Computed values

With r2SCAN, we obtain for a (110) slab of TaWO4 in I4_1md (4.9 Å film) a density of states N(E) averaged over approximately E_F ± 0.2 eV of 0.330 states/eV per atom.
With PBEsol, we obtain for a (110) slab of PdPb4 in Ccce (11.8 Å film) a calculated bandgap energy of 0.00 eV.
Calculations on F substituting for O in SrCu2O2 in I41/amd (25% F) with PBE+D3(BJ) yield a calculated maximum gap around the Fermi energy of 0.685 eV and a calculated highest occupied to lowest unoccupied eigenvalue gap of 0.000 eV. When undoped SrCu2O2 (tetragonal, I41/amd) is measured, the band gap is 3.3 eV (direct).
With PET-OMat-S+D3(BJ) (machine-learned potential), we obtain for a neutral As vacancy in BaZnAsF in P4/nmm (32-atom cell, from the pure elements) an E_f of 2.37 eV.
Calculations on a titanium dopant on a niobium site (site 4 of 4) in Nb6AsP5 in C2 (5.56% Ti) with PBE yield a lattice constant a of 4.758 Å, a b-axis lattice constant of 11.50 Å, a lattice parameter c of 7.507 Å, an average distance from the impurity site to the 6 nearest atoms of 2.542 Å and a relative change in volume per atom of -0.096 %.
Calculations on VGeO4 in Cmmm with MACE-MPA-0 (machine-learned potential) yield a G_VRH of 74.12 GPa, a Young's modulus E in the Hill approximation of 197.6 GPa, a Hill-averaged Poisson ratio of 0.333, a polycrystalline longitudinal elastic wave velocity v_l of 7.576 km s⁻¹, a polycrystalline transverse sound velocity of 3.794 km s⁻¹ and a Debye temperature from elastic constants of 586.5 K.
With PET-OMat-S+D3(BJ) (machine-learned potential), we obtain for a sheet of InS in R3m (2 layers) a cleavage energy E_cl of 0.32 J/m².
Calculations on LaYSc2O6 in Pmn2_1 with PBEsol yield a volume per atom of 12.6 A^3/atom.
With LDA, we obtain for TiMo in Cmmm (remark: doubtful: it includes the strain energy of another functional's geometry) an enthalpy of formation of -0.11 eV per atom.
With PBE+D3(BJ), we obtain for an atomically thin sheet of Al2SeS in P6_3mc (2 layers) a m_e* of 0.51 m0.
With PBEsol, we obtain for a (001) slab of PdNi5 in P2/m (18.3 Å film) a net spin moment of 0.62 μB/atom.
Calculations on a (010) slab of GaAl3S6 in Cm (7.2 Å film) with vdW-DF yield a VBM depth below vacuum of 5.83 eV.
Calculations on a tellurium dopant on a selenium site (4-fold site) in Ti3Se4 in P6_3/m (1 in 16) with PBEsol yield a density of states N(E) averaged over approximately E_F ± 0.4 eV of 0.564 states/eV per atom.
Calculations on Mg2ZnSSe2 in I-4m2 with HSE06@PBE yield a calculated maximum gap around the Fermi energy of 3.110 eV and a calculated highest occupied to lowest unoccupied eigenvalue gap of 3.110 eV.
With PBEsol, we obtain for the (001) surface of WMoC in P21/c (9.1 Å film) a workfunction of 4.35 eV.
With PBE+D3(BJ), we obtain for a niobium dopant on a tin site in SnMoS2Se2 in P3m1 (1 in 4) a lattice constant a of 3.393 Å, a lattice parameter c of 12.38 Å, an average distance from the impurity site to the 6 nearest atoms of 2.511 Å and a relative change in volume per atom of -0.808 %.
With PBEsol, we obtain for Rb2S3 in Cmc2_1 a lattice constant a of 7.330 Å, a b-axis lattice constant of 10.42 Å, a lattice parameter c of 7.541 Å, a ρ_calc of 3.079 g/cm³, an average nearest-neighbor distance of 2.551 Å and a shortest interatomic distance of 2.092 Å. As measured, it has a = 7.513, b = 10.375, c = 7.769 Å (diffraction, on the paper's own axes) and a density of 2.68 g/cm³.
With HSE06@PBE, we obtain for a (100)-oriented film of NaHS (about 11 Å thick (on the ordered crystal's own axes)) a VBM depth below vacuum of 5.75 eV.
With r2SCAN, we obtain for a neutral missing nitrogen atom in Ti4Cr2CN in P-3m1 (32-atom cell) a density of states N(E) averaged over approximately E_F ± 0.4 eV of 0.644 states/eV per atom, a degree of spin polarisation around E_F of 20.60 %, a total spin magnetic moment of the cell of 16.77 μB and a largest atomic spin magnetic moment of 2.893 μB.
With HSE06@PBE, we obtain for an atomically thin sheet of 1T-SnSSe (2 layers) (remark: doubtful) a CBM depth below vacuum of 5.37 eV.
With PBEsol, we obtain for Ga3PAsSb in P3m1 a lattice constant a of 4.058 Å, a lattice parameter c of 9.964 Å, a ρ_calc of 5.104 g/cm³, an average nearest-neighbor distance of 2.438 Å and a shortest interatomic distance of 2.346 Å.
With LDA, we obtain for a (100) slab of Co2NiSi6 in I4/mmm (7.5 Å film) a workfunction of 5.21 eV.
With LDA, we obtain for an atomically thin sheet of AlGaCl6 in C2 (1 layer) a VBM depth below vacuum of 8.09 eV.
With AM05, we obtain for AlTaCSi in R3m a calculated bandgap energy of 0.00 eV.